DFT results

HSE06@PBE predicts that zincblende aluminium arsenide (space group F-43m) (uniaxially strained by +1% along [111]) has a calculated electronic band gap of 2.1 eV. When unstrained AlAs (F-43m) is measured, the band gap is 2.17 eV (298 K). PBEsol predicts that WTiN (space group R3m) has a wavenumber of the lowest-lying optical phonon at the Brillouin zone centre (negative if imaginary) of 178.3 cm⁻¹. PBEsol predicts that RhRu (space group P3m1) has a crystal density of 12.60 g/cm³, a mean distance to the closest neighbouring atom of 2.632 Å, a unit cell dimension a of 2.678 Å, a unit-cell edge length c of 8.657 Å and a Ru-site bond length averaged over the 12 nearest neighbours of 2.655 Å. PET-OMAD-S (machine-learned potential) gives rock-salt CsF (space group Fm-3m) (at 1 GPa) a longitudinal sound velocity v_l (polycrystalline) of 2.996 km/s, a S-wave velocity of the polycrystalline material of 1.532 km/s and a Debye temperature from elastic wave velocities of 174.0 K. As measured, CsF (Fm-3m) at ambient pressure has a Debye temperature of 245 K. PBE predicts that Cd4SeS3 (space group P-43m) has a cell volume per atom of 27 Å^3/atom. PBEsol gives Heusler ScPd2Al (space group Fm-3m) a B_0 of 146 GPa. PBEsol on HSE06 bands with spin–orbit coupling predicts that GaBPSb (space group P3m1) (biaxial ε_∥ = +4.5%, (0001) plane) (remark: doubtful: the k-mesh, or the interpolation on it, may be too coarse) has an isotropic average of the electron mobility at T = 300 K of 671.9 cm²/Vs, a directionally averaged electron mobility in the plane of the applied strain at T = 300 K of 946.1 cm²/Vs, an electron mobility μ_⊥ (perpendicular to the strained plane, T = 300 K) of 123.6 cm²/Vs, a one-third of the trace of the hole mobility tensor at 300 K of 974.2 cm²/Vs, a hole mobility at 300 K averaged over directions in the strained plane of 1188 cm²/Vs and a μ_h (300 K, perpendicular to the strained plane) of 545.7 cm²/Vs. PBE gives NaCl-type zirconium monoboride (in the ZrC lattice) a DOS near E_F (about ±0.2 eV) of 0.526 states/eV per atom and a mean magnitude of the group velocity on the Fermi surface of 6.858 10⁵ m/s. PBEsol predicts that ScAl2N3 (space group P3m1) (+1% uniaxial strain along [0001]) has an elastic constant C33 of 368.3 GPa, an elastic constant C44 of 25.16 GPa, a strain energy of 1.150 meV atom⁻¹, a longitudinal stress in uniaxial tension (+) or compression (−) of 3.311 GPa, a Poisson's ratio ν_H in the Hill approximation of 0.346 and a longitudinal sound velocity v_l (polycrystalline) of 8.691 km/s. WC gives AlB2-type scandium diboride (space group P6/mmm) a cell volume per atom of 10 Å^3/atom. In experiments on it, the volume is 10.08 Å³/atom (diffraction). r2SCAN predicts that Li3Ga2 (space group R-3m) (shear strain of +5.4% between the [0001] and [11-20] directions) has a DOS near E_F (about ±0.2 eV) of 0.175 states/eV per atom, a ħω_p (directional average) of 5.675 eV, an orientation-averaged ρλ product of 15.69 10⁻¹⁶ Ω m², a strain energy of 3.980 meV atom⁻¹ and a shearing stress (τ) of 1.716 GPa. WC predicts that GaAlAs2 (space group P3m1) (uniaxially strained by +2.4% along [0001]) has a calculated electronic band gap of 0.5 eV. PET-MAD-S 1.6 (machine-learned potential) gives ScInN2 (space group P-4m2) a B_0 of 136 GPa. SCAN predicts that CdZnS2 (space group P-4m2) (biaxial ε_∥ = -2.4%, (001) plane) has a cell volume per atom of 22 Å^3/atom. r2SCAN predicts that KLiS (space group F-43m) (remark: doubtful: it includes the strain energy of another functional's geometry) has a Li2S–K2S mixing energy (Fm-3m endmembers as reference) of 258.4 meV atom⁻¹. PET-OMat-S (machine-learned potential) predicts that TiWAlC (space group P6_3mc) (remark: without LO-TO splitting) has a top zone-centre optical mode of 670 cm⁻¹. r2SCAN predicts that Ta3Ag (space group Pm-3m) has a calculated electronic band gap of 0.0 eV. PBEsol gives HfScN2 (space group P4/mmm) (SL with (m, n) = (1, 1)) a crystal density of 9.311 g/cm³, a mean distance to the closest neighbouring atom of 2.234 Å, a unit cell dimension a of 3.168 Å, a unit-cell edge length c of 4.468 Å, an average bond length from Hf to its 6 closest atoms of 2.238 Å and an average bond length from Sc to its 6 closest atoms of 2.238 Å. PBEsol gives Cs2SeCl6 (cesium hexachloroselenate(IV)) (space group Fm-3m) a wavenumber of the lowest-lying optical phonon at the Brillouin zone centre (negative if imaginary) of 47.74 cm⁻¹. PBEsol gives antifluorite dilithium telluride a wavenumber of the lowest-lying optical phonon at the Brillouin zone centre (negative if imaginary) of 258.6 cm⁻¹, a direction-averaged lattice contribution to the thermal conductivity at 300 K of 8.480 W/(m K) and a direction-averaged lattice contribution to the thermal conductivity at 300 K with every element isotopically pure of 9.180 W/(m K). PBEsol gives AgCuAl3 (space group P3m1) a DOS near E_F (about ±0.2 eV) of 0.288 states/eV per atom, a polycrystalline shear modulus in the Voigt-Reuss-Hill approximation of 29.48 GPa, an E_Hill of 80.63 GPa, an elastic constant C11 of 159.8 GPa, an elastic constant C12 of 88.04 GPa and an elastic constant C13 of 57.35 GPa. PBE gives ZrMoN2 (space group P-6m2) a DOS near E_F (about ±0.2 eV) of 0.517 states/eV per atom and a mean magnitude of the group velocity on the Fermi surface of 2.583 10⁵ m/s. MS2 gives CsCl-type MgPd (space group Pm-3m) (biaxial ε_∥ = -1%, (001) plane) a cell volume per atom of 16 Å^3/atom. In the lab, unstrained MgPd (Pm-3m) shows a volume of 15.19 Å³/atom (diffraction). r2SCAN gives NbTa3 (space group P4/mmm) a DOS near E_F (about ±0.2 eV) of 1.350 states/eV per atom, a mean magnitude of the group velocity on the Fermi surface of 5.282 10⁵ m/s, a polycrystalline shear modulus in the Voigt-Reuss-Hill approximation of 58.28 GPa, an E_Hill of 159.0 GPa, an elastic constant C11 of 276.7 GPa and an elastic constant C12 of 150.4 GPa.